Simulation summary

LiSe (P63/mmc, hexagonal)
functional: r²SCAN
ΔEf: -1.0 eV/atom

beta-silver selenide
functional: PBE+D3
remark: doubtful: it includes the strain energy of another functional's geometry
ΔEf: -0.1 eV/atom
expt.: formation enthalpy -43 kJ/mol (298 K, thermochemical tables)

NbTiO4 (Cmmm, orthorhombic)
functional: PBE
ΔEf: -2.8 eV/atom

scandium tantalate (ScTaO4) (Cmc21, orthorhombic)
functional: LDA
remark: doubtful: it includes the strain energy of another functional's geometry
ΔEf: -3.5 eV/atom

CoMnTi2 (P4/mmm, tetragonal)
functional: MACE-MPA-0 (machine-learned potential)
ΔEf: -0.4 eV/atom

211 MAX phase AlNb2C
functional: MACE-MPA-0 (machine-learned potential)
ΔEf: -0.6 eV/atom

W3MoS4Te2Se2 (Pm)
functional: MACE-MPA-0+D3(BJ) (machine-learned potential)
ΔEf: -0.6 eV/atom

InAlSb2 (Pmn21)
functional: LDA
ΔEf: -0.1 eV/atom